CaLi2 [Fd-3m]; DFT-LDA; formation energy per atom: -0.01 eV per atom [experimental value: CaLi2 (P63/mmc): formation enthalpy -8.099 kJ/mol, or -0.02798 eV/atom (solution calorimetry in liquid Al)]
ThCs2F6 [P-62m]; DFT-LDA; formation energy per atom: -3.85 eV per atom
ZnLu2S4 [Fd-3m]; PET-OMAD-S (machine-learned potential); formation energy per atom: -1.55 eV per atom
Ru2NiAl [Fm-3m]; SevenNet-l3i5 (machine-learned potential); formation energy per atom: -0.18 eV per atom
palmierite-type V2Sr3O8; r²SCAN; formation energy per atom: -3.13 eV per atom
Al2PAs [F-43m]; GGA-PBEsol; formation energy per atom: -0.50 eV per atom
Hg6YLu [R-3m]; GGA-PBEsol; formation energy per atom: -0.40 eV per atom
CoNi3B4 [Pm]; GGA-PBEsol; formation energy per atom: -0.34 eV per atom
Al2B4N3P3 [Cm]; DFT-LDA (remark: doubtful: it includes the strain energy of another functional's geometry); formation energy per atom: -0.53 eV per atom
NbTaP2 [P4/mmm]; GGA-PBEsol; formation energy per atom: -0.59 eV per atom
Cs4CdPb3Br12 [Im-3m]; MACE-MPA-0 (machine-learned potential); formation energy per atom: -1.44 eV per atom
SnSi5 [P3m1]; WC; formation energy per atom: 0.10 eV per atom
BaPbZr2O6 [Cmcm]; r²SCAN; formation energy per atom: -3.19 eV per atom
NiIr4Si10 [I4/m]; rSCAN (remark: doubtful: it includes the strain energy of another functional's geometry); formation energy per atom: -0.49 eV per atom
WTa5C6 [C2/m]; DFT-LDA (remark: doubtful: it includes the strain energy of another functional's geometry); formation energy per atom: -0.55 eV per atom
AlCuCoHf [Pmm2]; SCAN (remark: doubtful: it includes the strain energy of another functional's geometry); formation energy per atom: -0.16 eV per atom